Computed values

Compound	Symmetry	System	Functional	Remark	Volume per atom [A^3/atom]	experimental value
CoNi3Si4	R3	-	r2SCAN	-	11	-
Mg5TaO6	C2/m	-	PBEsol	doubtful: a missing or small moment may come from starting with too little spin, or none	10	-
Ca3SiO	Imma, No. 74	+0.5% axial strain in the [010] direction	PBEsol	-	20	unstrained Ca3SiO (Pnma): volume 20.98 Å³/atom (diffraction)
MoPt3	Pm-3m, No. 221	-	PBEsol	-	15	-
CTe2	P42/mnm, No. 136	-	rVV10	-	35	-
TlZnSbBr6	P312, No. 149	-	HSE06	-	36	-
Ba4Pt	Pm-3m, No. 221	-0.75% (001) biaxial strain	r²SCAN+rVV10	-	50	-
CuSn2Sb3	Cm, No. 8	-1% (001) biaxial strain	PBEsol	-	31	-